Simulation summary

As measured, unstrained InSb (F-43m) has a highest zone-centre phonon of 184.8 cm⁻¹. GGA-PBEsol gives zinc-blende InSb [F-43m] (+1.5% biaxial strain in the (111) plane) (remark: without LO-TO splitting) a highest optical phonon frequency at Γ of 171 1/cm.

r2SCAN+D3(BJ) gives ordered NbS$_{0.75}$Se$_{1.25}$ [P3m1, no. 156] (-2.4% axial strain in the [1$\bar{1}$00] direction) (remark: doubtful: two programs disagree under rVV10) a unit-cell edge length c of 25.38 Å.